orthorhombic MgZnHF3 (space group Cmcm), (1 1 0) face, 13.5 Å slab; PBE; electron affinity 2.2 eV
Ta2NbGe3Si3 (space group C2), (001) surface, 13.4 Å film; PBE; surface energy 2.0 J/m²
orthorhombic TaTi2C3 (space group Immm), (0 1 0) face, 8.8 Å slab; PBEsol (remark: doubtful: it includes the strain energy of another functional's geometry); surface energy 1.9 J/m²
ScIn2N3 (space group Cmc21), (100) surface, 5.3 Å film; PBE; electron affinity 4.3 eV
trigonal Mo2Se3Te (space group P3m1), neutral Se-on-Te antisite, (0001) biaxial strain ε = -1.5%, 24-atom cell, relative to the pure elements; PBE+D3(BJ); defect formation energy -0.8 eV
RuIr (space group P-6m2), (11-20) surface, 4.1 Å film; PET-MAD-S 1.6 (machine-learned potential); surface energy 3.2 J/m²
Ga3As2Sb (space group Cm), neutral Sb-on-Ga antisite (next to 2 As and 2 Sb), 30-atom cell, from the pure elements; PBE+D3(BJ) (remark: doubtful: it includes the strain energy of another functional's geometry); defect formation energy 2.1 eV
triclinic SnSi3CGe3 (space group P1), neutral C-on-Ge antisite (site 2 of 3), cell size N_atoms = 32; PBE; mean outward shift of the defect site's first shell of neighbours -0.351 Å; largest shift of a host atom 0.399 Å
Ge4Se3S, sheet; PBE; lattice constant a 7.848 Å; lattice constant b 8.559 Å; height between the outermost atoms 2.588 Å
tetragonal Sr3Hg2 (space group P4/mbm), (1 0 0) face, 4.6 Å slab; PBE; mean distance to the nearest neighbour 3.304 Å; distance between the film's outermost nuclei 3.165 Å; shortest distance between two atoms 3.280 Å
AgHgAsS3 (space group Cc), neutral Hg vacancy, 36-atom cell, from the pure elements; r2SCAN; defect formation energy 2.2 eV
CdCl2-type CoCl2 (space group R-3m); LAK; calculated band gap 1.8 eV [measured: optical gap 3.35 eV (single crystal, charge-transfer absorption edge)]
NiSi (space group Pmmn), (010) surface, 16.4 Å film; LDA; density of states within about 0.2 eV of the Fermi level 0.303 states/eV per atom
hexagonal TiMoTe4 (space group P-6m2), vanadium dopant on a Mo site, 1 out of 4; rev-vdW-DF2; lattice constant a 3.639 Å; lattice constant c 13.64 Å; mean distance from the doped site to its 6 nearest neighbours 2.709 Å; change in volume per atom -0.086 %
tetragonal Cd3F2Br4 (space group I4/mmm); PBEsol+D3(BJ); energy of formation -1.3 eV per atom
monoclinic Hf2ZrS6 (space group C2/m); PBE+D3(BJ) (remark: doubtful); mean electron mass 0.58 electron masses
wurtzite AlP (space group P63mc), (10-10) surface, 10.0 Å film; HSE06@PBE; calculated smallest direct gap 2.728 eV [measured: bulk AlP (F-43m): smallest direct gap 3.6 eV (298 K, at zone centre)]
rhombohedral Ba2PCl (space group R-3m), (11-20) face, 6.9 Å slab; PBE (remark: doubtful: it includes the strain energy of another functional's geometry); surface energy 0.7 J/m²
Al2SeS, neutral S vacancy in a sheet, 36-atom cell, chemical potentials of the pure elements; PBEsol; defect formation energy 3.6 eV
monoclinic HgSb4 (space group P2_1/c), (0 0 1) face, 19.1 Å slab; PBE; surface energy 0.4 J/m²
orthorhombic RuSeTe (space group Pmn2_1), (1 0 0) face, 7.9 Å slab; PBE; mean distance to the nearest neighbour 2.457 Å; distance between the film's outermost nuclei 6.116 Å; shortest distance between two atoms 2.351 Å
CrB-type NiB, (0 0 1) face, 8.9 Å slab; PBE; density of states within about 0.2 eV of the Fermi level 0.319 states/eV per atom
tetragonal Fe2RhCo (space group P4/mmm), (1 1 0) face, 6.1 Å slab; PBEsol; surface energy 2.4 J/m²
orthorhombic SnSiO4 (space group Cmmm); LAK (remark: doubtful: it includes the strain energy of another functional's geometry); energy of formation -2.3 eV per atom
In3GaAlSb5 (space group R3m); PET-OMat-S (machine-learned potential); elastic constant C44 17.13 GPa; Poisson's ratio (Hill average) 0.286; Vickers hardness (empirical estimate) 2.929 GPa; longitudinal speed of sound in a polycrystal 3.553 km/s; transverse speed of sound in a polycrystal 1.944 km/s; elastic Debye temperature 199.3 K
orthorhombic FeNiB2 (space group Pmn2_1), (1 0 0) face, 4.6 Å slab; PET-OMat-S (machine-learned potential); surface energy 2.8 J/m²
monoclinic Ag2CO3, (0 0 1) face, 4.9 Å slab; PBE; ionization potential 5.7 eV
monoclinic Na2CoSnO4 (space group C2/m), (0 1 0) face, 4.7 Å slab; r2SCAN; largest spin moment on one atom 2.541 μB
HfRu2IrO8 (space group Immm), As substituting for O (next to 1 Hf and 2 Ru), 1 in 16; r2SCAN; density of states within about 0.4 eV of the Fermi level 0.509 states/eV per atom
Al2InN3 (space group Cmc21); MACE-MPA-0 (machine-learned potential); transverse speed of sound in a polycrystal 4.397 km/s; elastic Debye temperature 634.5 K
hexagonal Ti2AlN (space group P6_3/mmc), neutral Ti vacancy, 32-atom cell, chemical potentials of the pure elements; MACE-MPA-0 (machine-learned potential); defect formation energy 3.4 eV
monoclinic NaLiY2S4 (space group C2/m), Hf dopant on an Y site, doped with 25% hafnium; r2SCAN; calculated widest gap near the Fermi level 2.255 eV; calculated gap between filled and empty levels 0.000 eV